First-principles data

monoclinic H2InFeSe4 (Pm) | DFT-PBEsol | density 5.261 g/cm³ | mean distance to the nearest neighbour 2.071 Å | lattice constant a 3.704 Å | lattice constant b 4.746 Å | lattice constant c 8.962 Å | β of the conventional cell 101.8 °
rhombohedral AgCoAl (R3m) | DFT-PBE | density 7.379 g/cm³ | mean distance to the nearest neighbour 2.545 Å | lattice constant a 2.822 Å | mean distance from the Co site to its 12 nearest neighbours 2.710 Å
pyrite-type palladium diselenide, -2.4% uniaxial strain along [001] | rev-vdW-DF2 | density 7.303 g/cm³ | mean distance to the nearest neighbour 2.495 Å | shortest distance from Pd to its first shell of neighbours 2.561 Å | longest distance from Pd to its first shell of neighbours 2.634 Å | mean transverse strain 1.026 %; vs lab value: unstrained PdSe2 (distorted pyrite-type orthorhombic, Pbca): density = 6.77 g/cm³
orthorhombic ZrNbSi2 (Pmmm) | DFT-PBEsol | density 6.064 g/cm³ | mean distance to the nearest neighbour 2.657 Å | lattice constant a 3.706 Å | lattice constant b 3.808 Å | lattice constant c 4.663 Å | mean distance from the Nb site to its 12 nearest neighbours 2.882 Å
cubic Ga4N (Pm-3m) | DFT-PBE | density 5.821 g/cm³ | mean distance to the nearest neighbour 2.367 Å | lattice constant a 4.372 Å | mean distance from the Ga site to its first shell of neighbours 2.789 Å
rutile-type ZrO2 (P42/mnm) | DFT-PBE | density 5.218 g/cm³ | mean distance to the nearest neighbour 2.115 Å | lattice constant a 4.902 Å | lattice constant c 3.264 Å | mean distance from the Zr site to its 6 nearest neighbours 2.117 Å; vs lab value: ZrO2 (phase not stated): density = 5.8 g/cm³ (fused material)
monoclinic TiTaRu2Si4 (P2/m) | DFT-PBE | density 7.767 g/cm³ | mean distance to the nearest neighbour 2.500 Å | lattice constant a 5.311 Å | lattice constant b 2.918 Å | lattice constant c 7.494 Å | β of the conventional cell 90.12 °
tetragonal ZrVC2 (P4/mmm) | DFT-PBEsol | density 6.365 g/cm³ | mean distance to the nearest neighbour 2.190 Å | lattice constant a 3.146 Å | lattice constant c 4.379 Å | mean distance from the V site to its 6 nearest neighbours 2.213 Å
cubic silver (Fm-3m) | DFT-PBE | density 10.05 g/cm³ | mean distance to the nearest neighbour 2.932 Å | lattice constant a 4.147 Å | mean distance from the Ag site to its 12 nearest neighbours 2.932 Å; vs lab value: density = 10.5 g/cm³ (cubic close-packed), a = 4.086 Å (fcc, 298 K)
orthorhombic Ga2BAs3 (Imm2) | DFT-PBE | density 5.168 g/cm³ | mean distance to the nearest neighbour 2.233 Å | lattice constant a 3.813 Å | lattice constant b 11.49 Å | lattice constant c 5.499 Å | mean distance from the B site to its 4 nearest neighbours 2.161 Å
trigonal tin dioxide (P3_121) | DFT-PBEsol | density 5.071 g/cm³ | mean distance to the nearest neighbour 1.957 Å | lattice constant a 5.228 Å | lattice constant c 6.256 Å | mean distance from the Sn site to its 4 nearest neighbours 1.963 Å; vs lab value: SnO2 (tetragonal, P42/mnm): density = 7 g/cm³
trigonal WNbSe4 (P-3m1) | PBE+D3(BJ) | density 8.002 g/cm³ | mean distance to the nearest neighbour 2.564 Å | lattice constant a 3.348 Å | lattice constant c 25.34 Å | mean distance from the Nb site to its 6 nearest neighbours 2.580 Å
TiSnO4 (F-43m) | DFT-PBEsol | density 2.402 g/cm³ | mean distance to the nearest neighbour 1.819 Å | lattice constant a 8.607 Å | mean distance from the Sn site to its 4 nearest neighbours 1.930 Å
tetragonal AuTlSe2 (I-4m2) | DFT-r2SCAN | density 8.966 g/cm³ | mean distance to the nearest neighbour 2.718 Å | lattice constant a 3.776 Å | lattice constant c 14.53 Å | mean distance from the Au site to its 4 nearest neighbours 2.519 Å
Nb2BO (R-3m) | DFT-PBE | density 7.382 g/cm³ | mean distance to the nearest neighbour 2.247 Å | lattice constant a 3.198 Å | lattice constant c 16.20 Å | mean distance from the B site to its 6 nearest neighbours 2.203 Å
tetragonal Ba2RuTaO6 (P4/mmm) | DFT-PBEsol | density 8.195 g/cm³ | mean distance to the nearest neighbour 2.152 Å | lattice constant a 4.055 Å | lattice constant c 8.043 Å | mean distance from the Ba site to its first shell of neighbours 2.749 Å
Sr2NCl (R-3m) | DFT-PBE | density 3.954 g/cm³ | mean distance to the nearest neighbour 2.764 Å | lattice constant a 3.915 Å | lattice constant c 21.33 Å | mean distance from the Sr site to its 3 nearest neighbours 2.633 Å; vs lab value: a = 3.889, c = 20.898 Å (diffraction)
trigonal AgAl (P3m1) | DFT-PBEsol | density 6.859 g/cm³ | mean distance to the nearest neighbour 2.720 Å | lattice constant a 2.925 Å | lattice constant c 8.813 Å | mean distance from the Ag site to its 12 nearest neighbours 2.865 Å
tetragonal PZT 50/50 (P4/mcc) | DFT-PBEsol | density 8.286 g/cm³ | mean distance to the nearest neighbour 2.118 Å | lattice constant a 5.639 Å | lattice constant c 8.187 Å
MnSn3Te4 (Pm-3m) | DFT-PBE (remark: not the ground state) | density 6.175 g/cm³ | mean distance to the nearest neighbour 3.141 Å | lattice constant a 6.281 Å | mean distance from the Mn site to its 6 nearest neighbours 3.141 Å
hexagonal hafnium disulfide (P6_3/mmc) | PBE+D3(BJ) | density 6.241 g/cm³ | mean distance to the nearest neighbour 2.560 Å | lattice constant a 3.509 Å | lattice constant c 12.11 Å | shortest distance from Hf to another atom 2.560 Å; vs lab value: HfS2 (P-3m1): density = 6.03 g/cm³
trigonal Mg3Zn3SSe5 (P3m1) | DFT-PBEsol | density 4.073 g/cm³ | mean distance to the nearest neighbour 2.458 Å | lattice constant a 4.042 Å | lattice constant c 20.05 Å | mean distance from the Mg site to its 4 nearest neighbours 2.534 Å
hexagonal WReS4 (P-6m2) | PBE+D3(BJ) | density 8.043 g/cm³ | mean distance to the nearest neighbour 2.403 Å | lattice constant a 3.146 Å | lattice constant c 12.00 Å | mean distance from the Re site to its 6 nearest neighbours 2.398 Å
orthorhombic BeMg2O3 (Imm2) | DFT-PBE | density 2.837 g/cm³ | mean distance to the nearest neighbour 1.782 Å | lattice constant a 3.071 Å | lattice constant b 9.236 Å | lattice constant c 4.358 Å | mean distance from the Mg site to its 4 nearest neighbours 1.973 Å